## Ba6SiGeO10 in I-42m, +1% biaxial strain in the (110) plane
MACE-MPA-0 (machine-learned potential) results
V/N: 18.1 A^3/atom

## HfTi3O8 in P2/m, -1.5% biaxial strain in the (001) plane
SevenNet-0 (machine-learned potential) results
V/N: 11.1 A^3/atom

## W2MoSe9 in Cmmm, orthorhombic
PET-MAD-S 1.6 (machine-learned potential) results
V/N: 31.5 A^3/atom

## PdNi3GeSi in Pmma, orthorhombic
PET-OMat-S (machine-learned potential) results
V/N: 12.6 A^3/atom

## CoAl2 in Cmmm, orthorhombic
r2SCAN meta-GGA results
V/N: 12.5 A^3/atom

## hexagonal silver oxide in P-3m1, trigonal, uniaxial [11-20] strain of +2%
PET-MAD-S 1.6 (machine-learned potential) results
V/N: 14.2 A^3/atom
experiment: unstrained Ag2O (Pn-3m): volume 17.50 Å³/atom (diffraction)

## Ni3Zn2Al in P4/mmm, tetragonal, uniaxial [110] strain of +1.2%
GGA-PBE results
V/N: 12.1 A^3/atom

## Ga4Al2N3P3 in Cm, -1.5% biaxial strain in the (100) plane
MACE-MPA-0 (machine-learned potential) results
V/N: 15.4 A^3/atom

## Au2CuIn3Sn6 in P3m1, trigonal, -0.8% isotropic strain within the (0001) plane
PET-OMat-S (machine-learned potential) results
V/N: 25.9 A^3/atom

## KNaZn2F6 in Fm-3m, cubic
PBE+D3(BJ) results
V/N: 13.4 A^3/atom

## ZnSnO2 in P4mm, tetragonal
rev-vdW-DF2 results
V/N: 17.3 A^3/atom

## ZrTiN2 in P4/mmm, tetragonal, -1.2% isotropic strain within the (001) plane
GGA-PBE results
V/N: 10.8 A^3/atom

## MgZn2O3 in Imm2, orthorhombic, +1.6% isotropic strain within the (001) plane
DFT-LDA results
V/N: 11.5 A^3/atom

## copper aluminum disulfide (CuAlS2) in R3m, rhombohedral
PET-OMat-S (machine-learned potential) results
V/N: 18.9 A^3/atom
experiment: CuAlS2 (I-42d): volume 18.57 Å³/atom (diffraction)

## HfTa2NbO8 in Imm2, orthorhombic
GGA-PBEsol results
V/N: 11.9 A^3/atom

## Li2S in Fm-3m, at 4 GPa
GGA-PBEsol results
remark: doubtful
V/N: 14.2 A^3/atom
experiment: Li2S (Fm-3m) at ambient pressure: volume 15.62 Å³/atom (diffraction)